Computed values

Within PBEsol, BaPbHf2O6 [P4/mmm] (-4.5% biaxial strain in the (001) plane) (remark: without LO-TO splitting) is found to have a highest-frequency Γ mode without LO–TO splitting of 727 cm^-1. WMoS2Se2 [P-6m2] (+1% biaxial strain in the (0001) plane, other dimensions held) was studied in PET-OMAD-S+D3(BJ) (machine-learned potential) (remark: without LO-TO splitting), where its highest-frequency Γ mode without LO–TO splitting equals 445 cm^-1. Measurements on Ge (Fd-3m) find a highest zone-centre phonon of 300.7 cm⁻¹ (diamond, single crystal, 298 K, Raman scattering). Within GFN1-xTB (tight binding), diamond-cubic Ge (remark: without LO-TO splitting) is found to have a highest-frequency Γ mode without LO–TO splitting of 228 cm^-1. When C (diamond, Fd-3m) is measured, the highest zone-centre phonon is 1332 cm⁻¹ (single crystal, T2g, Raman). C [R-3m, #166] was studied in rev-vdW-DF2 (remark: without LO-TO splitting), where its highest-frequency Γ mode without LO–TO splitting equals 1577 cm^-1. HfZrTi2O8 [P-4m2] (-0.8% biaxial strain in the (110) plane) was studied in PBEsol (remark: without LO-TO splitting), where its highest-frequency Γ mode without LO–TO splitting equals 684 cm^-1. Within MEAM (force field), L12 Ni3Fe (remark: without LO-TO splitting) is found to have a highest-frequency Γ mode without LO–TO splitting of 305 cm^-1. Ga2PAs [P3m1, #156] (at 1.5 GPa) was studied in GFN1-xTB (tight binding) (remark: without LO-TO splitting), where its highest-frequency Γ mode without LO–TO splitting equals 313 cm^-1. Within r2SCAN, Sn2KCl5 [I4/mcm, #140] (at 4 GPa) (remark: without LO-TO splitting) is found to have a highest-frequency Γ mode without LO–TO splitting of 246 cm^-1. Within PBEsol+D3(BJ), Ga3Li [Pm-3m, #221] (remark: without LO-TO splitting) is found to have a highest-frequency Γ mode without LO–TO splitting of 344 cm^-1. Within Tersoff (force field), Ge3Si [R3m, #160] (-2.25% biaxial strain in the (0001) plane, other dimensions held) (remark: without LO-TO splitting) is found to have a highest-frequency Γ mode without LO–TO splitting of 456 cm^-1. Within PBE, Sn3SiO8 [Cmmm] (+2% uniaxial strain along [001]) (remark: without LO-TO splitting) is found to have a highest-frequency Γ mode without LO–TO splitting of 751 cm^-1. Within PBE, GaSc3N4 [P4/mmm, #123] (remark: without LO-TO splitting) is found to have a highest-frequency Γ mode without LO–TO splitting of 659 cm^-1. cubic TaNaO3 [Pm-3m, #221] (+3% uniaxial strain along [001]) was studied in PBE (remark: without LO-TO splitting), where its highest-frequency Γ mode without LO–TO splitting equals 565 cm^-1. Zr3Hf2Se10 [R-3m, #166] was studied in MACE-MPA-0 (machine-learned potential) (remark: without LO-TO splitting), where its highest-frequency Γ mode without LO–TO splitting equals 225 cm^-1. Experiment gives ZnGeN2 (Pna21) a highest zone-centre phonon of 785.9 cm⁻¹ (single crystal, polarized micro-Raman). Within PET-OMAD-S+D3(BJ) (machine-learned potential), ZnGeN2 [R-3m, #166] (remark: without LO-TO splitting) is found to have a highest-frequency Γ mode without LO–TO splitting of 636 cm^-1. Experimentally, GaN (P63mc) has a highest zone-centre phonon of 692 cm⁻¹ (300 K, inelastic x-ray scattering). Within PET-OMat-S (machine-learned potential), wurtzite GaN [P63mc] (remark: without LO-TO splitting) is found to have a highest-frequency Γ mode without LO–TO splitting of 670 cm^-1. Within SevenNet-0 (machine-learned potential), SnZrGe2O8 [Cmmm, #65] (remark: without LO-TO splitting) is found to have a highest-frequency Γ mode without LO–TO splitting of 770 cm^-1. In the lab, unstrained GaAs (F-43m) shows a highest zone-centre phonon of 268.2 cm⁻¹ (far-infrared ellipsometry). Within GFN1-xTB (tight binding), zinc-blende GaAs [F-43m, #216] (-1% uniaxial strain along [111]) (remark: without LO-TO splitting) is found to have a highest-frequency Γ mode without LO–TO splitting of 219 cm^-1. ZnMgTe2 [P-4m2, #115] was studied in PBEsol (remark: without LO-TO splitting), where its highest-frequency Γ mode without LO–TO splitting equals 275 cm^-1. Zn3Cd4Se7 [Imm2, #44] was studied in PET-OMAD-S+D3(BJ) (machine-learned potential) (remark: without LO-TO splitting), where its highest-frequency Γ mode without LO–TO splitting equals 232 cm^-1. Within GFN1-xTB (tight binding), NbWS3Se [P3m1, #156] (remark: without LO-TO splitting) is found to have a highest-frequency Γ mode without LO–TO splitting of 433 cm^-1. Experimentally, unstrained SiC (3-layer polytype, F-43m) has a highest zone-centre phonon of 795 cm⁻¹ (Raman). 4H-SiC [P63mc] (+1% biaxial strain in the (10-10) plane) was studied in PBEsol (remark: without LO-TO splitting), where its highest-frequency Γ mode without LO–TO splitting equals 886 cm^-1. In the lab, Si0.5Ge0.5 (diamond-type random alloy, Fd-3m) shows a highest zone-centre phonon of 490 cm⁻¹ (film, 300 K, Raman scattering). SiGe [P-3m1] (+1.5% biaxial strain in the (0001) plane) was studied in PET-OMAD-S (machine-learned potential) (remark: without LO-TO splitting), where its highest-frequency Γ mode without LO–TO splitting equals 461 cm^-1. Within MACE-MPA-0 (machine-learned potential), PtSi5C5Sn [P3m1] (remark: without LO-TO splitting) is found to have a highest-frequency Γ mode without LO–TO splitting of 785 cm^-1.